DFT results

1. Ag2PdSn [Pmmn]: PET-OMAD-S (machine-learned potential) bulk modulus B 116 GPa
2. GeSi2N4 [Pm], oxygen-for-nitrogen substitution (O_N) (site 2 of 8), 1 out of 16: DFT (PBEsol) lattice parameter a 7.728 Å, unit-cell parameter b 2.977 Å, c 7.986 Å, average of the 3 shortest interatomic distances from the doping site 1.875 Å, relative change in volume per atom 0.807 %
3. Zn3SSe2 [P3m1], arsenic-for-selenium substitution (As_Se) (site 1 of 2), 1 out of 8: DFT (PBE) (remark: doubtful: the moment doesn't fit the electron count, so bands are partly filled on this k-mesh) total spin magnetic moment of the cell 0.556 μB, highest spin moment of any atom 0.115 μB
4. TaNbO5 [P21/m]: DFT (PBE) lattice parameter a 3.957 Å, unit-cell parameter b 3.854 Å, c 13.06 Å
5. D024 HfPt3 [P63/mmc]: r2SCAN meta-GGA lattice parameter a 5.667 Å, c 9.257 Å [experimental value: a = 5.636, c = 9.208 Å (DO24)]
6. NiAl [C2/m]: DFT (PBEsol) mean atomic volume 12.2 A^3/atom [experimental value: NiAl (Pm-3m): volume 11.96 Å³/atom (diffraction)]
7. SiGeO4 [C2221], (110) surface, 5.0 Å film: SevenNet-0+D3(BJ) (machine-learned potential) (remark: doubtful: the cells may differ in a second way, such as a distortion that only some of them made, so their differences needn't come from the stated change) γ_surf 0.72 J/m2
8. Cd3SeTe2 [I-4m2]: SevenNet-0 (machine-learned potential) mean atomic volume 34.2 A^3/atom
9. (0 0 1)-oriented wolframite-type ScTaO4 surface, film 7.7 angstroms in thickness: DFT (PBE) CBM depth below vacuum 3.50 eV
10. (1 1 0)-oriented SnSeS surface [Imma], film 13.5 angstroms in thickness: r2SCAN meta-GGA CBM depth below vacuum 5.28 eV
11. In2Al2As3P [Fmm2], neutral As vacancy (site 2 of 2), 40-atom cell, from the pure elements: PBE+D3 (remark: doubtful: it includes the strain energy of another functional's geometry) ΔEf 3.16 eV
12. Cd3ZnSe4 [P3m1], (11-20) surface, 4.2 Å film: HSE06@PBE calculated lowest direct band-gap energy E_dir 3.117 eV